Simulation summary

Calculations on hcp Y (space group P63/mmc) with PET-OMat-S (machine-learned potential) yield a lowest optical phonon at the zone centre (negative if imaginary) of 77.26 cm⁻¹.
With DFT (PBEsol), we obtain for Ba2SrTi3O9 (barium strontium titanium oxide) (space group Pm) (-1.2% biaxial strain in the (001) plane) a hole mass (harmonic mean over directions) of 1.178 m_e, an energy relative to the unstrained cell of 2.663 meV/atom and a mean in-plane stress, positive in tension of -2.861 GPa.
Calculations on Tl2Ga2S3Se (space group P3m1) with PBE+D3(BJ) yield a volume of 24.9 Å³ per atom.
Calculations on wurtzite AlP (+3.38% shear strain between [11-20] and [0001]) with GW (G0W0 from LDA) yield a calculated smallest direct gap of 3.162 eV. When unstrained AlP (zincblende, F-43m) is measured, the smallest direct gap is 3.62 eV (300 K, excitonic gap, photoluminescence).
With DFT (PBE), we obtain for Al2GaP3 (aluminum gallium phosphide) (space group Cm) an energy relative to the Imm2 order of -0.195 meV/atom.
Calculations on LuBiAl2O6 (lutetium bismuth aluminum oxide) (space group P4/mmm) with DFT-LDA yield a calculated band gap of 2.50 eV.
With HSE06 hybrid DFT, we obtain for ordered Si0.5Sn0.5 (space group P63mc) a calculated smallest direct gap of 0.965 eV.
With DFT (PBE), we obtain for Al2PAs (space group R3m) a lowest optical phonon at the zone centre (negative if imaginary) of 89.17 cm⁻¹.
Calculations on ordered PbS0.25Se0.25Te0.5 (space group Pmm2) (+1.6% biaxial strain in the (001) plane) with DFT (PBEsol) yield a calculated smallest direct gap of 0.454 eV.
With rev-vdW-DF2, we obtain for ordered In0.375Ga0.625Se0.75S0.25 (space group P3m1) (+1% biaxial strain in the (0001) plane) a hole mass (harmonic mean over directions) of 0.157 m_e, an energy relative to the unstrained cell of 1.395 meV/atom and a mean in-plane stress, positive in tension of 0.924 GPa.
With DFT (PBE), we obtain for ScGa2AlO6 (scandium gallium aluminum oxide) (space group Cm) (-1.5% biaxial strain in the (100) plane) a lattice constant a of 11.52 Å, a lattice constant b of 3.015 Å, a lattice constant c of 6.356 Å, a density of 4.809 g/cm³, a mean distance to the nearest neighbour of 1.909 Å and a shortest distance from Ga to its first shell of neighbours of 1.858 Å.
With DFT (PBE), we obtain for SnGe6SeTe6 (space group Cm) a calculated smallest direct gap of 0.445 eV.
With DFT (PBEsol), we obtain for rhombohedral AlBiO3 (space group R3c) (-2.4% uniaxial strain along [0001]) a mean electron effective mass of 0.42 electron masses.
Calculations on Ba2ZrSnO6 (barium zirconium tin oxide) (space group Fm-3m) with HSE06 hybrid DFT yield a calculated smallest direct gap of 5.931 eV. Experimentally, BaZr0.5Sn0.5O3 (alloy, Pm-3m) has a band gap of 4.2 eV (UV-vis diffuse reflectance at room temperature).
With DFT (PBE), we obtain for TaW3Ag (space group Cm) (-2% uniaxial strain along [001]) (remark: doubtful: the average over energy may be far from the value at the Fermi level itself, and can even change the other way) a density of states within about 0.2 eV of the Fermi level of 0.651 states/eV per atom.
Calculations on hexagonal InGaO3 (space group P63/mmc) with GW (G0W0 from PBEsol) yield a calculated smallest direct gap of 3.154 eV. Experimentally, InGaO3 (β-Ga2O3 type, C2/m) has a band gap of 3.3 eV (approximate).
Calculations on Bi2Fe3O9Sb (space group C2/m) with PBE+U yield a net magnetic moment of 0.00 μB per atom.
Calculations on GeSiO4 (space group C2) (-3.6% biaxial strain in the (001) plane, other dimensions held) with DFT (PBE) yield an energy relative to the unstrained cell of 9.749 meV/atom and a mean in-plane stress, positive in tension of -2.854 GPa.
Calculations on As4Co3F6O6 (space group I-43m) with r2SCAN meta-GGA yield a net magnetic moment of 0.16 μB per atom.
Calculations on HfPt2Se6 (hafnium platinum selenide) (space group P-3m1) with PBE+D3(BJ) yield a density of 8.935 g/cm³, a mean distance to the nearest neighbour of 2.568 Å, a lattice constant a of 3.736 Å, a lattice constant c of 16.03 Å and a mean distance from the Hf site to its 6 nearest neighbours of 2.675 Å.
With HSE06 hybrid DFT, we obtain for V2GeO4F2 (space group Pnma) (+2% biaxial strain in the (100) plane) a net magnetic moment of 0.44 μB per atom.
Calculations on Hf4VC5 (space group R-3m) (on the lattice of Ta4VC5) with DFT (PBEsol) yield a density of states within about 0.2 eV of the Fermi level of 0.275 states/eV per atom.
With PBEsol+D3(BJ), we obtain for zinc-blende GaP (space group F-43m) (+1.5% shear strain between [110] and [001]) a lowest optical phonon at the zone centre (negative if imaginary) of 374.6 cm⁻¹.
Calculations on intermetallic Ir7Ni (space group C2/m) with TPSS yield a volume of 13.9 Å³ per atom.